When CrCo2In in Fm-3m is calculated with DFT-PBEsol, the cell volume per atom is 12.7 Å³/atom.
We ran HISS on NbTi$_{5}$C$_{6}$ in P-3m1, No. 164 and found that its cell volume per atom is 10.1 Å³/atom.
When CoAsS4 in C2/m is calculated with r2SCAN+rVV10, the cell volume per atom is 18.1 Å³/atom.
We ran rSCAN on MoNi$_{3}$ in Pmmm, No. 47 and found that its cell volume per atom is 11.6 Å³/atom. When MoNi3 (Pmmn) is measured, the volume is 11.90 Å³/atom (diffraction).
When Al4NP2Bi in P-4m2 is calculated with DFT-HSE06, the cell volume per atom is 19.4 Å³/atom.
We ran DFT-HSE06 on LiSrP in P-6m2, No. 187 (ε$_{biax}$ = -2.4% in the (11-20) plane) and found that its cell volume per atom is 21.5 Å³/atom.
We ran DFT (LDA) on LiBaP in P6$_{3}$/mmc, No. 194 and found that its cell volume per atom is 24.2 Å³/atom.
When ordered Mg$_{0.5}$Hg$_{0.5}$S$_{0.5}$Se$_{0.25}$Te$_{0.25}$ in Cm, No. 8 is calculated with SG4, the cell volume per atom is 27.0 Å³/atom.
We ran OFR2 on CuPd$_{2}$In in Fm-3m, No. 225 and found that its cell volume per atom is 15.0 Å³/atom.
When BeZn$_{2}$SSe$_{2}$ in Imm2, No. 44 is calculated with DFT-r2SCAN, the cell volume per atom is 19.8 Å³/atom.
When GaAlNAs in P222$_{1}$, No. 17 (ε$_{biax}$ = -2% in the (010) plane) is calculated with DFT-PBEsol, the cell volume per atom is 15.7 Å³/atom.
When RbYIn$_{2}$I$_{6}$ in R3, No. 146 is calculated with DFT-r2SCAN, the cell volume per atom is 48.3 Å³/atom.
When hexagonal close-packed elemental ruthenium is calculated with MS-PBEl, the cell volume per atom is 13.4 Å³/atom. As measured, Ru (P63/mmc) has a volume of 13.55 Å³/atom (diffraction).
When Cs$_{2}$ScInTe$_{4}$ in C2, No. 5 is calculated with DFT (LDA), the cell volume per atom is 39.5 Å³/atom.
When HfWZn$_{4}$ in F-43m, No. 216 is calculated with DFT (LDA), the cell volume per atom is 14.0 Å³/atom.
We ran PET-MAD-S 1.6 (machine-learned potential) on ordered Cd$_{0.5}$Mg$_{0.5}$S$_{0.25}$Te$_{0.75}$ in P3m1, No. 156 and found that its cell volume per atom is 31.6 Å³/atom.